Within DFT (PBEsol), CSiTiW (space group R3m) is found to have a volume of 13 Å³/atom.

Within DFT (PBE), B2HfIr2Mn (space group P-62m) is found to have an energy of formation of -0.7 eV/atom.

Within PBEsol+D3(BJ), trigonal tellurium (+1.5% biaxial strain in the (11-20) plane) is found to have a volume of 30 Å³/atom. As measured, unstrained Te (P3121) has a volume of 33.94 Å³/atom (diffraction).

GeNi4Si3Ti4 (space group Pm) (at 16 GPa) was studied in MACE-MPA-0 (machine-learned potential), where its volume equals 12 Å³/atom.

CN3NbTa3 (space group Cm) was studied in PET-OMAD-S (machine-learned potential), where its lowest optical phonon at the zone centre (negative if imaginary) equals 81.84 cm⁻¹.

Within PBE+U, Cr3Mn3Na4O12 (space group F222) is found to have a lattice constant a of 5.963 Å, a lattice constant b of 8.980 Å and a lattice constant c of 17.84 Å.

Within DFT (PBEsol), cubic germanium telluride is found to have a volume of 26 Å³/atom. Experimentally, it has a volume of 27.27 Å³/atom (diffraction).

Within DFT-LDA, Hf2NiSi4Zr (space group Pm) (+1% uniaxial strain along [010]) is found to have a density of states within about 0.2 eV of the Fermi level of 0.506 states/eV per atom.

AsFe2Sb (space group Amm2) was studied in revPBE, where its net moment equals 0.6 μB/atom.

lead metaniobate (space group R3) (+1% biaxial strain in the (0001) plane, other dimensions held) was studied in DFT (PBEsol) (remark: doubtful), where its mean electron mass equals 5.57 m_e.

Within DFT-LDA, CuIn (space group P4/mmm) (started as P4/mmm) is found to have a density of states within about 0.2 eV of the Fermi level of 0.368 states/eV per atom and a mean Fermi velocity of 11.18 10⁵ m/s.

NbO8Ta2W (space group Imm2) was studied in PET-MAD-S 1.6 (machine-learned potential), where its shear modulus (Hill average) equals 104.2 GPa and its Young's modulus (Hill average) equals 274.4 GPa.